At the r2SCAN+SOC level, the Ba-Hg-Zn compound BaHgZn2 in R3m, no. 160 shows a mean atomic volume of 26.4 Å3/atom. According to r2SCAN meta-GGA, the Ag-Ir-Cu compound AgIr2Cu21 in P2/m, no. 10 has a mean atomic volume of 12.0 Å3/atom. According to PET-MAD-S 1.6 (machine-learned potential), TaNbW6 in P4/mmm (+1% biaxial strain in the (001) plane) has a mean atomic volume of 16.6 Å3/atom. According to GGA-PBEsol, the palladium manganese nickel sulfide Pd6MnNiS8 in P2/m, no. 10 (uniaxially strained by +0.5% along [100]) has a mean atomic volume of 16.6 Å3/atom. Experiment gives unstrained RuAl (Pm-3m) a volume of 13.39 Å³/atom (diffraction). According to LAK, CsCl-type ruthenium monoaluminide ((110) biaxial strain, ε = -0.8%) has a mean atomic volume of 13.4 Å3/atom. At the r2SCAN meta-GGA level, Ca2Ir4InGe3 in P-4m2 (-2.4% uniaxial strain along [001]) shows a mean atomic volume of 18.6 Å3/atom. At the r2SCAN meta-GGA level, Sn4SiCGe4 in P1 (-1% biaxial strain in the (001) plane) shows a mean atomic volume of 23.6 Å3/atom. According to vdW-DF, the barium strontium oxide BaSr3O8 in Fmmm, no. 69 (uniaxially strained by -2% along [001]) has a mean atomic volume of 16.7 Å3/atom. According to r2SCAN meta-GGA, the europium tin zinc telluride Eu3SnZnTe5 in R3m, no. 160 (at a pressure of 1 GPa) has a mean atomic volume of 31.6 Å3/atom. At the GGA-PBEsol level, CsRbIrCl4Br2 in I-4m2, no. 119 shows a mean atomic volume of 29.0 Å3/atom. At the HSE06 hybrid DFT level, HgMg7S6Se2 in P3m1 shows a mean atomic volume of 23.9 Å3/atom. According to EAM (force field), the Au-Al compound AuAl8 in I4/mmm, no. 139 ((100) biaxial strain, ε = +0.75%) has a mean atomic volume of 16.9 Å3/atom. According to GGA-PBEsol, SnSi7C8 in R3m, no. 160 ((0001) biaxial strain, ε = +1%) has a mean atomic volume of 11.2 Å3/atom. According to rev-vdW-DF2, AgCN (silver(I) cyanide) in P6mm, no. 183 has a mean atomic volume of 17.5 Å3/atom. At the PET-OMat-S (machine-learned potential) level, the Au-In compound AuIn5 in Cmmm, no. 65 shows a mean atomic volume of 25.7 Å3/atom. Experiment gives SnSe (Fm-3m) a volume of 27.27 Å³/atom (diffraction). At the rev-vdW-DF2 level, SnSe (stannous selenide) in P4/nmm, no. 129 shows a mean atomic volume of 27.5 Å3/atom. Experimentally, CV2 (Pbcn) has a volume of 10.99 Å³/atom (diffraction). According to HSE06 hybrid DFT, CV2 in P-3m1, no. 164 has a mean atomic volume of 10.5 Å3/atom. At the PET-OMat-S (machine-learned potential) level, the La-Fe-Ga compound LaFe2Ga in P6_3/mmc, no. 194 shows a mean atomic volume of 19.3 Å3/atom. At the PET-MAD-S 1.6 (machine-learned potential) level, LaRhGa4Si2 in P4/mmm shows a mean atomic volume of 18.0 Å3/atom. According to GGA-PBEsol, the Fe-Rh-Pd compound Fe4RhPd3 in P4/mmm, no. 123 has a mean atomic volume of 13.1 Å3/atom. At the GGA-PBEsol level, the scandium aluminum oxide Sc4Al2O in I4/mmm, no. 139 shows a mean atomic volume of 18.9 Å3/atom. Experimentally, LaFeGe3 (I4mm) has a volume of 19.01 Å³/atom (295 K, diffraction). According to optB88-vdW, LaFeGe3 in I4mm has a mean atomic volume of 19.4 Å3/atom. At the MACE-MPA-0 (machine-learned potential) level, Cu4CdSi2S7 in C2, no. 5 shows a mean atomic volume of 18.8 Å3/atom. At the GGA-PBEsol level, the Fe-Ni compound Fe3Ni in Immm, no. 71 (at a pressure of 8 GPa) shows a mean atomic volume of 10.6 Å3/atom.